Simulation summary

LiSrAl3N4 [P-1, #2] by LDA => lattice constant a 5.773 Å, lattice constant b 7.386 Å, lattice constant c 9.812 Å, cell angle α 83.56 degrees, cell angle β 76.82 degrees, cell angle γ 79.57 degrees
Ag3CuS2 [I41/amd, #141] by rVV10 => lattice constant a 8.646 Å, lattice constant c 12.215 Å; vs measured: a = 8.671, c = 11.757 Å (diffraction)
Ti3SiC2 MAX phase by GGA-PBEsol => lattice constant a 3.043 Å, lattice constant c 17.577 Å; vs measured: a = 3.065, c = 17.67 Å (powder, XRD)
EuOs4Sb12 [Im-3] by LAK => lattice constant a 9.525 Å; vs measured: a = 9.319 Å (filled skutterudite)
1T-PdTe2 by revTPSS => lattice constant a 4.048 Å, lattice constant c 5.134 Å; vs measured: a = 4.037, c = 5.132 Å (merenskyite)
Nd3Te4 [I-43d, #220] by BEEF-vdW => lattice constant a 9.600 Å; vs measured: a = 9.43 Å (Th3P4 type)
K2Mo2O7 [P-1, #2] by BLYP => lattice constant a 7.157 Å, lattice constant b 7.520 Å, lattice constant c 7.861 Å, cell angle α 80.79 degrees, cell angle β 69.55 degrees, cell angle γ 85.61 degrees
Sm2O3 [C2/m] by r2SCAN+D4 => lattice constant a 14.183 Å, lattice constant b 3.609 Å, lattice constant c 8.837 Å, cell angle β 99.83 degrees; vs measured: a = 14.16, b = 3.621, c = 8.84 Å (powder X-ray diffraction, on the paper's own axes)
A15 Mo3Ga [Pm-3n] by rVV10 => lattice constant a 5.003 Å; vs measured: a = 4.94 Å (A15)
stibnite Sb2S3 [Pnma] by GGA-PBEsol => lattice constant a 11.305 Å, lattice constant b 3.833 Å, lattice constant c 10.928 Å; vs measured: a = 11.314, b = 3.837, c = 11.234 Å (293 K, diffraction, on the paper's own axes)
CuAs2O4 [P42/mbc] by r2SCAN+D3 => lattice constant a 8.568 Å, lattice constant c 5.528 Å; vs measured: a = 8.55 Å (trippkeite)
BaSn5 [P6/mmm, #191] by optB86b-vdW => lattice constant a 5.408 Å, lattice constant c 7.066 Å; vs measured: a = 5.368, c = 7.097 Å (hexagonal, AlB2-derived variant, 300 K, powder x-ray diffraction with Si internal standard)